DFT results

We ran PBEsol with ACBN0's U's on spinel CdCr$_{2}$S$_{4}$ in No. 227 (on the r2SCAN structure) and found that its calculated band gap is 1.26 eV. As measured, it has an optical gap of 1.57 eV (spinel, optical measurements). We ran r2SCAN+D3 on Ni3Si in Pm-3m and found that its volume is 10.2 Å³ per atom. When Eu3In2P4 in Pnnm is calculated with vdW-DF2, the formation energy is -0.88 eV per atom. We ran r2SCAN, at 300 K with vibrations on chalcopyrite CuGaS$_{2}$ and found that its volume is 18.8 Å³ per atom. In experiments on it, the volume is 18.75 Å³/atom (diffraction). When tetragonal O4 P1 Tb1 in No. 141 is calculated with revTPSS (remark: without LO-TO splitting), the highest zone-center phonon frequency is 1033 cm⁻¹. In experiments on O4 P1 Tb1 (I41/amd), the highest zone-centre phonon is 1048 cm⁻¹ (295 K, micro-Raman). We ran HSE06+D3 on ZrSi2 in Cmcm and found that its volume is 15.8 Å³ per atom. Experiment gives ZrSi2 (Cmcm) a volume of 16.71 Å³/atom (diffraction). We ran r2SCANh on Cd2Re2O7 in Fd-3m and found that its net magnetic moment is 0.36 μB per atom. We ran DFT-PBE on orthorhombic I in No. 64 (remark: it relaxed far from the starting structure) and found that its lattice constant a is 9.134 Å, its lattice constant b is 4.615 Å and its lattice constant c is 9.827 Å. Experiment gives it a = 7.159, b = 4.691, c = 9.801 Å (100 K, diffraction, on the paper's own axes). When tetragonal Ba1 Mn2 P2 in No. 139 is calculated with MS2, the longitudinal speed of sound is 4.62 km/s, the transverse speed of sound is 2.76 km/s and the Debye temperature is 330 K. As measured, it has a Debye temperature of 348 K (ThCr2Si2-type tetragonal, single crystal, calorimetric, low-temperature heat capacity). When tetragonal zircon BiVO$_{4}$ is calculated with PBE+U, the formation energy is -2.13 eV per atom. When Heusler Co$_{2}$FeGe is calculated with DFT-r2SCAN, the cohesive energy is 4.69 eV per atom. When tetragonal O1 Pb1 in No. 129 is calculated with DFT-r2SCAN (remark: of the electrons alone, at long wavelengths), the refractive index is 2.36 and the birefringence is 0.0818. Experiment gives it a refractive index of 2.665 (litharge) and a size of the birefringence of 0.13 (litharge, at 671 nm, ordinary minus extraordinary index, Li light). When orthorhombic Ag1 K2 S4 V1 in No. 70 (on the r2SCAN+rVV10 structure) is calculated with G0W0 from r2SCAN, plus r2SCAN's shift by spin-orbit coupling, the calculated least direct gap is 2.72 eV. When FeB-type TiSi in No. 62 is calculated with BEEF-vdW, the formation energy is -0.75 eV per atom. As measured, it has a formation enthalpy of -39.2 kcal/mol (orthorhombic). When hexagonal InGaO3 in P63/mmc is calculated with PBE0, the volume is 11.5 Å³ per atom. Experiment gives InGaO3 (P63/mmc) a volume of 11.42 Å³/atom (diffraction). We ran DFT-r2SCAN on cubic O7 P2 Si1 in No. 205 (remark: the highest polar mode's) and found that its TO phonon at Γ is 1221 cm⁻¹. When tetragonal B2 C1 Ni2 Tm1 in No. 139 is calculated with r2SCANh (remark: 4f moments left out), the net magnetic moment is 0.06 μB per atom. We ran DFT-HSE06 on langasite-type Sr$_{3}$Ga$_{3}$TaSi$_{2}$O$_{14}$ and found that its volume is 13.3 Å³ per atom. Measurements on Sr3Ga3TaSi2O14 (P321) find a volume of 13.15 Å³/atom (diffraction). When monoclinic K1 Lu1 O8 W2 in No. 15 is calculated with PBE+D3, the volume is 13.0 Å³ per atom. Experiment gives K1 Lu1 O8 W2 (C2/c) a volume of 12.78 Å³/atom (293 K, diffraction). When M-type hexaferrite SrFe$_{12}$O$_{19}$ is calculated with HSE06+D3 (remark: D3 may have made this false), the calculated least direct gap is 3.04 eV. In the lab, it shows a smallest direct gap of 1.7 eV. When CuSO4·5H2O in P-1 is calculated with rVV10, the spin moment of Cu is 0.70 μB. We ran DFT-PBE on bcc Ba and found that its longitudinal speed of sound is 2.13 km/s, its transverse speed of sound is 1.25 km/s and its Debye temperature is 98.6 K. In experiments on Ba (Im-3m), the longitudinal speed of sound is 2080 m/s, or 2.08 km/s (295 K), the transverse speed of sound is 1.16 km/s (295 K) and the Debye temperature is 110 K (low temperature). We ran PBE0 on rhombohedral B$_{4}$C and found that its volume is 7.3 Å³ per atom. When KSb in P21/c is calculated with LAK, the lattice constant a is 7.341 Å, the lattice constant b is 7.032 Å, the lattice constant c is 13.629 Å and the cell angle β is 115.79 degrees. Experimentally, it has a = 7.156, b = 6.917, c = 13.355 Å (diffraction, on the paper's own axes).